Calculated properties

formula, symmetry, case, measured, theory, remark, result
RbCuCl3, C2/c, "neutral Rb vacancy, 40-atom cell", -, HSE06, "doubtful: the moment doesn't fit the electron count, so bands are partly filled on this k-mesh", calculated largest spacing between adjacent energy levels near the Fermi level 0.958 eV; calculated occupied-unoccupied gap 0.000 eV; net μ_spin per cell 7.456 Bohr magnetons; highest spin moment of any atom 0.692 Bohr magnetons
Ag4CdGe2S7, "Cc, no. 9", "P(S) center (site 2 of 7), 1 out of 14", -, r2SCAN, doubtful, calculated largest spacing between adjacent energy levels near the Fermi level 0.463 eV
Al7P3As4, "R3m, no. 160", -, -, PBEsol, -, calculated largest spacing between adjacent energy levels near the Fermi level 1.246 eV; calculated occupied-unoccupied gap 1.246 eV
Ga2Al4N3P3, P3m1, -, -, r2SCANh+SOC, -, calculated largest spacing between adjacent energy levels near the Fermi level 0.303 eV; calculated occupied-unoccupied gap 0.303 eV
In2GaAlAs4, Pm, "O substituting for As (next to 1 Ga and 3 In), 1 in 16", -, MGGAC, doubtful, calculated largest spacing between adjacent energy levels near the Fermi level 0.637 eV
Ga3Al3PAs5, "Pm, no. 6", "V(Al)⁰ center (site 1 of 3), supercell size: 24 atoms", -, mTASK, -, calculated largest spacing between adjacent energy levels near the Fermi level 1.832 eV; calculated occupied-unoccupied gap 0.000 eV
ordered chalcopyrite ZnSnP2, -, "Rh(Zn) center, 1 out of 10", "undoped ZnSnP2 (chalcopyrite, I-42d): band gap 1.6 eV (direct, approximate value)", BEEF-vdW, doubtful, calculated largest spacing between adjacent energy levels near the Fermi level 0.337 eV
antiferrodistortive SrTiO3, -, "Ru(Sr) center, 1 out of 8", "undoped SrTiO3 (perovskite, I4/mcm): band gap 3.22 eV (single crystal, 8 K, photoluminescence)", HSE06, doubtful, calculated largest spacing between adjacent energy levels near the Fermi level 2.219 eV
ordered BaZr0.5Ti0.5O3, "Fm-3m, no. 225", "F(i)⁰ center, supercell size: 30 atoms", "undoped BaZr0.5Ti0.5O3 (alloy, Pm-3m): band gap 3.3 eV (diffuse reflectance)", PBEsol, -, calculated largest spacing between adjacent energy levels near the Fermi level 0.959 eV; calculated occupied-unoccupied gap 0.959 eV
Sr2YAsO6, "R-3, no. 148", "Si(As) center, 1 out of 4", -, HSE06, -, calculated largest spacing between adjacent energy levels near the Fermi level 4.811 eV; calculated occupied-unoccupied gap 0.472 eV; net μ_spin per cell 1 Bohr magnetons; highest spin moment of any atom 0.141 Bohr magnetons
ordered HfSnS2.5Se1.5, "P3m1, no. 156", "I(S) center (site 4 of 5), 1 out of 15", -, HSE06+D3(BJ), doubtful, calculated largest spacing between adjacent energy levels near the Fermi level 1.088 eV
Ga2AlPSb2, "I-4m2, no. 119", "Sb(Ga)⁰ center, supercell size: 30 atoms", -, HSE06, -, calculated largest spacing between adjacent energy levels near the Fermi level 0.849 eV; calculated occupied-unoccupied gap 0.849 eV
Sr3IrO6, "R-3, no. 148", "Cl(O) center (site 1 of 2), 1 out of 24", -, HSE06, not the ground state, calculated largest spacing between adjacent energy levels near the Fermi level 1.282 eV; calculated occupied-unoccupied gap 1.282 eV; net μ_spin per cell 11 Bohr magnetons; highest spin moment of any atom 1.480 Bohr magnetons
LaVO3, "Pnma, no. 62", "P(O) center (5-fold site), 1 out of 24", undoped LaVO3 (Pnma): band gap 1.1 eV (optical spectroscopy), CAM-B3LYP, not the ground state; doubtful, calculated largest spacing between adjacent energy levels near the Fermi level 4.763 eV; calculated occupied-unoccupied gap 4.763 eV
AsSBr, "P21/m, no. 11", "Ge(As) center, 1 out of 8", undoped AsSBr (phase not stated): optical gap 2.67 eV (absorption edge), LDA, -, calculated largest spacing between adjacent energy levels near the Fermi level 0.936 eV; calculated occupied-unoccupied gap 0.000 eV
Al4CO4, "Cmc21, no. 36", "Se(C) center, 1 out of 6", -, r2SCAN, -, calculated largest spacing between adjacent energy levels near the Fermi level 2.703 eV; calculated occupied-unoccupied gap 1.374 eV
ordered In0.25Ga0.5Al0.25P, "I-4, no. 82", "Sn(Al) center, 1 out of 5", -, HSE06, -, calculated largest spacing between adjacent energy levels near the Fermi level 2.156 eV; calculated occupied-unoccupied gap 0.000 eV
K2ScTlI6, "R3, no. 146", "V(I)⁰ center (site 2 of 2), supercell size: 30 atoms", -, DD-PBE0, -, calculated largest spacing between adjacent energy levels near the Fermi level 2.950 eV; calculated occupied-unoccupied gap 0.374 eV; net μ_spin per cell 1 Bohr magnetons; highest spin moment of any atom 0.625 Bohr magnetons
Mg2CdHgTe4, I-4, "neutral Mg vacancy (site 2 of 2), 32-atom cell", -, HSE06, -, calculated largest spacing between adjacent energy levels near the Fermi level 1.740 eV; calculated occupied-unoccupied gap 0.000 eV
huanzalaite (MgWO4), -, "Y(Mg) center, 1 out of 4", "undoped MgWO4 (wolframite, P2/c): band gap 4.06 eV (direct, optical absorption)", HISS, -, calculated largest spacing between adjacent energy levels near the Fermi level 3.658 eV; calculated occupied-unoccupied gap 1.906 eV; net μ_spin per cell 1 Bohr magnetons
Ca2AsI, "R-3m, no. 166", "F(i)⁰ center, supercell size: 28 atoms", -, PBEsol, -, calculated largest spacing between adjacent energy levels near the Fermi level 1.455 eV; calculated occupied-unoccupied gap 0.000 eV
ordered AgIn0.5Ga0.5Te2, "I-42m, no. 121", -, "AgIn0.5Ga0.5Te2 (alloy, I-42d): band gap 1.16 eV (film, 295 K, optical absorption edge)", HSE06, -, calculated largest spacing between adjacent energy levels near the Fermi level 0.630 eV; calculated occupied-unoccupied gap 0.630 eV
orthorhombic SiS2, -, "Pt(Si) center, 1 out of 16", -, HSE06+D3, -, calculated largest spacing between adjacent energy levels near the Fermi level 1.927 eV; calculated occupied-unoccupied gap 1.927 eV
Sn2PtS4Se2, -, "V(Se)⁰ center (next to 1 Pt and 2 Sn) in a sheet, supercell size: 27 atoms", -, HSE06, -, calculated largest spacing between adjacent energy levels near the Fermi level 1.752 eV; calculated occupied-unoccupied gap 1.752 eV
ZnAl2Se3Te, "P1, no. 1", "Cu(Zn) center, 1 out of 5", -, PBEsol, "doubtful: the moment doesn't fit the electron count, so bands are partly filled on this k-mesh", calculated largest spacing between adjacent energy levels near the Fermi level 1.694 eV; calculated occupied-unoccupied gap 0.000 eV
ordered In2S1.5Se1.5, "C2, no. 5", "P(Se) center (site 2 of 2), 1 out of 9", -, HSE06, -, calculated largest spacing between adjacent energy levels near the Fermi level 0.371 eV; calculated occupied-unoccupied gap 0.000 eV
ordered Rb0.5Li0.5Cl, "P4/nmm, no. 129", "Cl(i)⁰ center, supercell size: 32 atoms", -, GW (G0W0@r2SCAN), doubtful, calculated largest spacing between adjacent energy levels near the Fermi level 3.501 eV
Sr2OPo, "P4/nmm, no. 129", -, -, optB88-vdW, -, calculated largest spacing between adjacent energy levels near the Fermi level 2.066 eV; calculated occupied-unoccupied gap 2.066 eV
Ba2Sn3S8, "C2/m, no. 12", -, -, CAM-B3LYP, -, calculated largest spacing between adjacent energy levels near the Fermi level 4.551 eV; calculated occupied-unoccupied gap 4.551 eV
RuCd2C6N6, "P-31m, no. 162", "P(N) center, 1 out of 18", -, HSE06, -, calculated largest spacing between adjacent energy levels near the Fermi level 3.304 eV; calculated occupied-unoccupied gap 3.304 eV
KAcSeTe, "R3m, no. 160", -, -, PBEsol, -, calculated largest spacing between adjacent energy levels near the Fermi level 1.879 eV; calculated occupied-unoccupied gap 1.879 eV
WAlO4, "C2/m, no. 12", "Co(Al) center, 1 out of 8", -, r2SCAN, "doubtful: the cells may differ in a second way, such as a distortion that only some of them made, so their differences needn't come from the stated change", calculated largest spacing between adjacent energy levels near the Fermi level 1.094 eV; calculated occupied-unoccupied gap 1.094 eV